First-principles data

rev-vdW-DF2 predicts that Zr2AgCu in P4mm has a computed energy band gap of 0.00 eV.
PBEsol gives Ba$_2$RuZnO$_6$ in Fm$\bar{3}$m (+2% [111] uniaxial strain) (remark: not the ground state; without LO-TO splitting) a highest Γ-point phonon frequency of 708 cm⁻¹.
N12 predicts that Ti$_3$Cu in Pm$\bar{3}$n has a volume of 15.1 Å^3/atom. Experimentally, Ti3Cu (P4/mmm) has a volume of 15.53 Å³/atom (diffraction).
r²SCAN predicts that CaAl$_2$C$_2$ in P$\bar{3}$m1 has an electron effective mass m* of 0.39 m0.